DFT results

WC run on monoclinic hafnium niobium nitride (HfNb2N3) (#10) finished: electronic DOS in a window of about ±0.4 eV centered on the Fermi energy = 0.404 states/eV per atom
DFT-PBEsol run on hexagonal nickel monoboride (NiB) (#194), (0001)-plane biaxial strain: +3% finished: unit-cell parameter a = 3.443 Å, c = 3.339 Å, mass density = 6.733 g cm⁻³, ⟨dNN⟩ = 1.913 Å, shortest bond length from Ni to its first coordination sphere = 2.156 Å, maximum first-shell Ni–neighbour separation r_max = 2.156 Å; vs expt.: unstrained NiB (CrB type, Cmcm): density = 7.13 g/cm³
DFT-PBEsol run on monoclinic palladium selenide (Pd7Se2) (#14), (010)-plane biaxial strain: -3.6% finished: unit-cell parameter a = 5.331 Å, unit cell dimension b = 5.629 Å, c = 9.018 Å, mass density = 11.10 g cm⁻³, ⟨dNN⟩ = 2.462 Å, shortest bond length from Se to its first coordination sphere = 2.441 Å; vs expt.: Pd7Se2 (P21/c): a = 5.495, b = 5.37, c = 9.441 Å (diffraction, on the paper's own axes)
DFT-PBEsol run on orthorhombic intermetallic Mn2Fe3Pd7 (#69), in the unit cell of Mn2Fe3Ni7 finished: total magnetic moment per atom = 1.04 Bohr magnetons per atom
DFT-PBEsol run on orthorhombic barium iron vanadium oxide (Ba2FeVO6) (#25), (100)-plane biaxial strain: -1.5% finished: unit-cell parameter a = 3.887 Å, unit cell dimension b = 7.923 Å, c = 3.898 Å, mass density = 6.604 g cm⁻³, ⟨dNN⟩ = 2.040 Å, shortest bond length from V to its first coordination sphere = 1.749 Å
DFT-PBEsol run on tetragonal ordered Ge0.5Sn0.5S2 (#82) finished: Debye temperature ΘD from the average sound velocity = 192.0 K
DFT-PBEsol run on 6H-silicon carbide, P63mc (form 2) before relaxation finished: mass density = 3.204 g cm⁻³, ⟨dNN⟩ = 1.889 Å, unit-cell parameter a = 3.084 Å, c = 15.13 Å, minimum pair distance r_min around Si sites = 1.888 Å; vs expt.: density = 3.211 g/cm³ (6H, theoretical full density), a = 3.08 Å (wurtzite, 6-layer polytype, listed c/a implies six-layer (6H) cell)
DFT-PBE run on CuPt-ordered In0.5Ga0.5Sb, under 4 GPa finished: mean atomic volume = 31.1 Å³ per atom
DFT-PBEsol run on CoCu (Pmmn), on the lattice of PtCu finished: electronic DOS in a window of about ±0.2 eV centered on the Fermi energy = 1.037 states/eV per atom, spin polarization around the Fermi energy = -67.70 %, largest local magnetic moment (spin contribution) = 1.750 Bohr magnetons, direction-averaged Drude plasma frequency = 5.902 eV, product of resistivity and electron mean free path, averaged over directions = 8.018 10⁻¹⁶ Ω m²
PBE+D3(BJ) run on hexagonal SbVTe4 (#187) finished: unit-cell parameter a = 3.617 Å, c = 14.12 Å, mass density = 7.091 g cm⁻³, ⟨dNN⟩ = 2.870 Å
DFT-PBE run on orthorhombic yttrium scandium nitride (YSc2N3) (#63), -1.5% uniaxial deformation along [010] finished: frequency of the lowest Γ-point optical mode (negative values denote imaginary frequencies) = -71.20 cm⁻¹
PET-OMat-S+D3(BJ) (machine-learned potential) run on trigonal beryllium zinc selenide (BeZnSe2) (#156), under +4.5% shear between [0001] and [11-20] finished: frequency of the lowest Γ-point optical mode (negative values denote imaginary frequencies) = 68.01 cm⁻¹
MACE-MPA-0 (machine-learned potential) run on D03 Fe3Ga (#225) (remark: without LO-TO splitting) finished: highest optical phonon frequency at Γ = 235 cm⁻¹
DFT (LDA) run on Ni8Ge3Si5 (Pm), -2.25% biaxial strain in the (001) plane finished: electronic DOS in a window of about ±0.4 eV centered on the Fermi energy = 0.306 states/eV per atom
optB88-vdW run on γ-bismuth stannate, under 1.5 GPa finished: calculated minimum vertical band gap = 2.978 eV
DFT-HSE06 run on indium nitride (InN), under 1.5 GPa finished: calculated electronic band gap = 0.78 eV; vs expt.: InN (wurtzite, P63mc) at ambient pressure: band gap = 0.7 eV (298 K, approximate)